Compound & Symmetry & System & Method & Volume [A^3/atom] & experimental value \\
\hline
F6KrSiTl2 & No. 139 & - & DFT-r2SCAN & 18.7 & - \\
AcPt2 & No. 141 & - & DFT-r2SCAN & 24.7 & - \\
LiRu2Si2Tc & No. 139 & - & DFT-r2SCAN & 12.3 & - \\
RbMnCl4 & R-3 & - & r2SCAN+U+rVV10 & 27.0 & - \\
Lu4Hf3N4S6 & Pm & - & DFT-HSE06 & 18.3 & - \\
B2Fe3Lu & No. 191 & - & DFT-PBE & 11.0 & - \\
B2Be2Fe & No. 12 & - & DFT-r2SCAN & 7.6 & - \\
Br12Cl3La2Tl3 & No. 155 & - & r2SCAN+rVV10 & 60.1 & - \\
AlLiO6Si2 & No. 42 & - & DFT-r2SCAN & 16.4 & AlLiO6Si2 (C2/c): volume 9.74 Å³/atom (diffraction) \\
Er3Mg2 & No. 139 & spin polarisation off & DFT-PBE & 27.6 & - \\
Li2O2 (dilithium peroxide) & No. 187 & - & PBE0 & 8.2 & Li2O2 (P63/mmc): volume 8.47 Å³/atom (diffraction) \\
SrEu(CO3)2 & R-3 & - & r2SCAN+rVV10 & 14.1 & - \\